Simulation summary

| compound | symmetry | case | method | volume [Å³ per atom] | expt. |
|---|---|---|---|---|---|
| SnTi2O6 | C2 | +1.5% biaxial strain in the (001) plane | DFT-PBEsol | 19.4 | - |
| Fe3PdMn3 | R3, #146 | - | PET-OMat-S (machine-learned potential) | 12.2 | - |
| Al2PAs | P3m1, #156 | +1% axial strain in the [0001] direction | PET-OMAD-S (machine-learned potential) | 21.8 | - |
| In3YN4 | C2/m, #12 | - | DFT-PBE | 13.5 | - |
| alpha-Sn | Fd-3m, #227 | +1.5% axial strain in the [111] direction | PET-MAD-S 1.6 (machine-learned potential) | 35.9 | unstrained Sn (Fd-3m): volume = 34.19 Å³/atom (diffraction) |
| zinc-blende SnC | - | - | DFT-PBE | 16.5 | - |
| In2BAlN4 | I-42m | - | PET-MAD-S 1.6 (machine-learned potential) | 11.3 | - |
| HfWO5 | Pmn21 | -2.4% uniaxial strain along [100] | DFT-PBE | 14.4 | - |
| HfGeSi4N8 | Pm, #6 | - | DFT-PBEsol | 11.7 | - |
| cobalt pentlandite (Co9S8) | - | -2% axial strain in the [001] direction | DFT (LDA) | 12.8 | unstrained Co9S8 (Fm-3m): volume = 14.39 Å³/atom (diffraction) |
| anti-rutile Ti2N | - | - | PET-OMAD-S (machine-learned potential) | 12.0 | volume = 12.37 Å³/atom (diffraction) |
| beta-Li3PO4 | Pmn21 | -1.5% biaxial strain in the (100) plane | DFT-PBE | 9.7 | unstrained Li3PO4 (Pmn21): volume = 9.72 Å³/atom (diffraction) |
| Sn4S3Se | Cmmm, #65 | +0.75% (001) biaxial strain | DFT (LDA) | 23.9 | - |
| GaIn5NAs5 | Cm, #8 | -0.75% axial strain in the [001] direction | DFT-PBEsol | 24.7 | - |
| AlInPAs | Pmm2, #25 | pressure: 1 GPa | DFT-PBE | 24.5 | - |
| 1T-TiTe2 | P-3m1, #164 | - | PBE+D3(BJ) | 25.2 | volume = 26.76 Å³/atom (diffraction) |